First-principles data

formula; space group; system; theory; calculated Eg^dir [eV]; experiment
silicon dioxide; P6_422; -1% axial strain in the [11-20] direction; DFT (PBEsol); 5.699; unstrained SiO2 (P42/mnm): optical gap = 8.75 eV (single crystal, 290 K, optical absorption threshold)